First-principles data

Compound; Space group; Case; Method; Remark; Result; experiment
Ga2SnO4; #40; -; HSE06 hybrid DFT; -; calculated band gap 4.16 eV; -
Ti6C5F; C2/m; -; r2SCAN meta-GGA; -; total magnetic moment per atom 0.00 μB per atom; -
NdCrO3; Pnma; -; r2SCAN+U+rVV10; 4f moments left out; "maximum local magnetic moment 2.36 Bohr magnetons; Js 0.00 T; energy of the lowest non-ferromagnetic order relative to the ferromagnetic state -50 meV per magnetic atom"; ordered moment = 2.6 μB (orthorhombic perovskite, for Cr, neutron diffraction)
Fe5GeB2; #140; (001)-oriented surface; r2SCAN meta-GGA; -; adsorption energy E_ads of F at the r2SCAN level -0.598 eV; -
FeTiTe; #216; -; r2SCAN+rVV10; -; formation energy per atom -0.44 eV per atom; -
La3Mg4In4; Immm; -; r2SCAN meta-GGA; -; K0 51 GPa; -
4H-SiC; -; -; HSE06 hybrid DFT; -; calculated lowest direct bandgap 4.37 eV; SiC (cubic, F-43m): smallest direct gap = 6.0 eV (300 K)
CaPb(BO3)2; R-3; -; r2SCAN meta-GGA; -; mean atomic volume 11.7 Å^3/atom; -
InSb15Br48; #8; -; HSE06+D3; -; mean atomic volume 32.2 Å^3/atom; -
Y6Pt2Al; Immm; -; r2SCAN meta-GGA; -; K0 66 GPa; -
HoTaN2; #62; -; r2SCAN meta-GGA; -; "elongation ratio of the Wulff shape 1.08; ECS flatness 1.23; proportion of the equilibrium particle surface occupied by the dominant facet type 39 %; surface energy weighted by Wulff facet area fractions 1.92 J m⁻²; energy of formation of a 5 nm nanocrystal -1.491 eV per atom; sphericity of the Wulff shape 0.93"; -
Hf2Mn3Ir; #166; (20-25)-oriented surface; r2SCAN meta-GGA; -; surface energy 2.38 J m⁻²; -
Pb2Nb2O7; #36; (010)-oriented surface; HSE06, as a correction to r2SCAN; -; "electron affinity χ calculated with HSE06 3.43 eV; HSE06 ionisation potential (IP) for the lowest-energy facet 7.25 eV"; -
La2Ni2I; #12; spin-paired calculation; r2SCAN+rVV10; -; calculated band gap 0.00 eV; -
ordered Cd0.75Zn0.25Se; #215; -; r2SCAN+rVV10; -; "elongation ratio of the Wulff shape 1; ECS flatness 1; proportion of the equilibrium particle surface occupied by the dominant facet type 96 %; surface energy weighted by Wulff facet area fractions 0.492 J m⁻²; energy of formation of a 5 nm nanocrystal -0.635 eV per atom; sphericity of the Wulff shape 0.92"; -
RbSnBr3; #62; -; HSE06 hybrid DFT; -; calculated band gap 3.35 eV; -
rhombohedral BiFeO3; #161; (01-12)-oriented surface; r2SCAN+U; -; surface energy 0.72 J m⁻²; -
Ge15TcTe8Se8; #1; -; HSE06 hybrid DFT; -; calculated band gap 0.77 eV; -
BaSeO3; #11; -; an estimate of Ce³⁺'s light (PBEsol ΔSCF and a learned potential's force constants, scaled to measurement); -; est. Ce(III) 5d-to-4f transition energy in emission 3.52 eV; -
Ni(ClO4)2; #148; -; r2SCAN+U+rVV10; -; mean atomic volume 12.4 Å^3/atom; -
AgSnTe2; #166; (10-14)-oriented surface; r2SCAN+rVV10; -; WF 4.77 eV; -
BaGd2NiO5; #71; -; r2SCAN+U; -; K0 139 GPa; -
GdNiAl2; #63; -; r2SCAN meta-GGA; -; formation energy per atom -0.64 eV per atom; -
Ti5TaC5; Cm; -; r2SCAN meta-GGA; -; formation energy per atom -0.98 eV per atom; -